DFT results

compound; space group; system; measured; method; calculated electronic band gap [eV]
LaRbS2; R-3m; -; LaRbS2 (R-3m): band gap = 3.84 eV (doped, band edge in photoluminescence excitation); hybrid DFT (HSE06); 3.50
Pb5S4Te; I4/m; (110) surface, 6.7 Å film; -; HSE06@PBE; 1.30
wurtzite aluminum nitride; P63mc; -; band gap = 6.2 eV (2H, 300 K); hybrid DFT (HSE06); 5.34
Ga4Se3S; Cm; sheet, 2 layers; -; rev-vdW-DF2; 1.47
HfPt2S6; P-31m; sheet, 2 layers; -; DFT (PBEsol); 1.28
FeCo; P-6m2; (11-20) surface plane, 5.0 Å film; bulk FeCo (phase not stated): band gap = 0 eV (metallic, no gap); DFT (PBE); 0.00
Cd2SeTe; P3m1; (11-20) surface, 6.6 Å film; -; HSE06+D3(BJ); 2.66
NaH; Fm-3m; -; -; HSE06@PBE; 4.87